Calculated properties

La2BeSb2Te (P-6m2, hexagonal) by r2SCAN+rVV10 → formation enthalpy -0.78 eV atom⁻¹
Pb2ZnSe3 (P-3m1) by PET-MAD-S 1.6 (machine-learned potential) → formation enthalpy -0.60 eV atom⁻¹
Fe3SeTe2 (P4mm), +3% uniaxial strain along [100] by PBE+D3(BJ) → calculated energy gap 0.00 eV
Cu2CdSnTe4 (I-42m) by PBE → mass per unit volume 5.779 g/cm3, average nearest-neighbor distance 2.670 Å, lattice constant a 6.321 Å, unit-cell edge length c 12.49 Å, mean bond length between the Te site and its 4 nearest neighbours 2.732 Å; vs lab value: density 6.127 g/cm³ (stannite, 300 K, X-ray), a = 6.198, c = 12.256 Å (stannite, 300 K)
Al2TiLaO6 (R32, rhombohedral), under 8 GPa by SevenNet-0 (machine-learned potential) → average volume per atom 10.1 A^3/atom
TaPb2ScO6 (Imm2, orthorhombic), Pmm2-ordered, unlike-pair fraction 100% by PBEsol → average electron effective mass 0.32 m₀
hcp Au (P63/mmc), started as hcp by PBEsol → D(E) averaged from about 0.2 eV below to about 0.2 eV above EF 0.298 states/eV per atom, mean carrier speed at the Fermi energy 12.91 10⁵ m/s
low cristobalite (silica) by MACE-MPA-0 (machine-learned potential) → elastic stiffness c44 71.30 GPa, Poisson's ratio (Hill) -0.154, speed of sound (longitudinal, polycrystalline) 5.759 km/s, aggregate shear-wave velocity VS 4.336 km/s, Debye temperature derived from elastic moduli 555.5 K; vs lab value: C44 67.2 GPa (single crystal, Brillouin scattering), Poisson's ratio -0.16 (α-cristobalite, average over directions), Debye temperature 475 K (α-cristobalite, calorimetric, low-temperature limit, approximate); SiO2 (amorphous): longitudinal speed of sound 5968 m/s (293 K); SiO2 (amorphous, vitreous silica): transverse speed of sound 3750 m/s (ultrasonics)
rhombohedral germanium telluride, under biaxial strain of -1.6% in the (0001) plane by LDA → average volume per atom 25.6 A^3/atom; vs lab value: unstrained GeTe (Fm-3m): volume 27.16 Å³/atom (diffraction)
silver tungstate (Ag2WO4) (Fd-3m, cubic) by HSE06@PBE → calculated smallest valence-to-conduction band gap at the same k-point 3.232 eV; vs lab value: band gap 3.21 eV (powder, diffuse reflectance)
ZrHfCo4Si4 (Cmmm, orthorhombic) by PBE → average volume per atom 13.4 A^3/atom
InGaO3 (C2/m, monoclinic), under 4 GPa by PBEsol → longest In bond length in the first coordination shell 2.359 Å, relative change in volume ΔV/V0 -2.561 %